First-principles data

MgPbS2 (#186); r²SCAN+rVV10; density ρ 4.823 g/cm^3; nearest-neighbor distance averaged over all atoms 2.533 Å; cell parameter a 3.986 Å; unit cell dimension c 14.79 Å; ⟨dNN⟩ (Pb site, 3-fold coordination) 2.747 Å
AlSnCu (#46); r2SCAN; density ρ 6.708 g/cm^3; nearest-neighbor distance averaged over all atoms 2.645 Å; cell parameter a 5.221 Å; lattice parameter b 6.314 Å; unit cell dimension c 6.284 Å; mean interatomic distance between aluminum and its 15 nearest neighbouring atoms 3.087 Å
Nb3CrC4 (#221), -2% (001) biaxial strain; r2SCAN; density ρ 7.483 g/cm^3; nearest-neighbor distance averaged over all atoms 2.171 Å; minimum first-shell coordination distance d_min of Nb 2.171 Å; d_max from Nb to its first coordination shell 2.230 Å; relative change in the (001) interplanar spacing 0.690 %
LiSrP (#194); r2SCAN; density ρ 3.132 g/cm^3; nearest-neighbor distance averaged over all atoms 2.757 Å; cell parameter a 4.368 Å; unit cell dimension c 8.057 Å; ⟨dNN⟩ (Sr site, 12-fold coordination) 3.227 Å
ScPt2Ga (P63/mmc); r2SCAN; density ρ 12.29 g/cm^3; nearest-neighbor distance averaged over all atoms 2.641 Å; cell parameter a 4.260 Å; unit cell dimension c 8.678 Å; ⟨dNN⟩ (Sc site, 8-fold coordination) 2.857 Å
MgPb3Ga4O10 (P1); PBEsol; density ρ 6.853 g/cm^3; nearest-neighbor distance averaged over all atoms 1.933 Å; cell parameter a 5.393 Å; lattice parameter b 6.045 Å; unit cell dimension c 8.971 Å; ⟨dNN⟩ (Mg site, 7-fold coordination) 2.267 Å
CdHf3N4 (#221); PBEsol; density ρ 12.42 g/cm^3; nearest-neighbor distance averaged over all atoms 2.274 Å; cell parameter a 4.549 Å; ⟨dNN⟩ (Cd site, 6-fold coordination) 2.274 Å
Ti2Sn2O7 (#12); PBEsol; density ρ 4.670 g/cm^3; nearest-neighbor distance averaged over all atoms 1.939 Å; cell parameter a 5.498 Å; lattice parameter b 8.515 Å; unit cell dimension c 6.826 Å; β (conventional cell) 97.90 deg
dicobalt silicide (Co2Si) (#225); r2SCAN; density ρ 6.799 g/cm^3; nearest-neighbor distance averaged over all atoms 2.262 Å; cell parameter a 5.224 Å; ⟨dNN⟩ (Co site, 10-fold coordination) 2.472 Å [expt.: Co2Si (Pnma): density = 7.28 g/cm³ (273 K)]
MgPd2Al (#225); r2SCAN; density ρ 7.411 g/cm^3; nearest-neighbor distance averaged over all atoms 2.679 Å; cell parameter a 6.186 Å; ⟨dNN⟩ (Al site, 8-fold coordination) 2.679 Å
Eu3InO (#221); PBEsol; density ρ 8.114 g/cm^3; nearest-neighbor distance averaged over all atoms 2.671 Å; cell parameter a 4.933 Å; ⟨dNN⟩ (Eu site, 2-fold coordination) 2.467 Å [expt.: a = 5.128 Å (single crystal, single-crystal X-ray diffraction)]
Ir8CoRu (#83); r2SCAN; density ρ 20.48 g/cm^3; nearest-neighbor distance averaged over all atoms 2.672 Å; cell parameter a 6.018 Å; unit cell dimension c 3.802 Å; mean interatomic distance between cobalt and its 12 nearest neighbouring atoms 2.681 Å; mean interatomic distance between ruthenium and its 12 nearest neighbouring atoms 2.689 Å
Ag2In2Se3Te (#5); r2SCAN; density ρ 5.699 g/cm^3; nearest-neighbor distance averaged over all atoms 2.648 Å; cell parameter a 13.56 Å; lattice parameter b 6.208 Å; unit cell dimension c 6.278 Å; β (conventional cell) 116.8 deg
In2SeS (P2/m); r²SCAN+D3(BJ); density ρ 5.023 g/cm^3; nearest-neighbor distance averaged over all atoms 2.555 Å; cell parameter a 6.837 Å; lattice parameter b 3.955 Å; unit cell dimension c 8.614 Å; β (conventional cell) 104.8 deg
AgPt2Si (C2/m); PBEsol; density ρ 14.40 g/cm^3; nearest-neighbor distance averaged over all atoms 2.430 Å; cell parameter a 7.814 Å; lattice parameter b 7.742 Å; unit cell dimension c 5.450 Å; β (conventional cell) 132.6 deg
ZrCo2Ge (Immm); r2SCAN; density ρ 8.509 g/cm^3; nearest-neighbor distance averaged over all atoms 2.612 Å; mean interatomic distance between zirconium and its 8 nearest neighbouring atoms 2.614 Å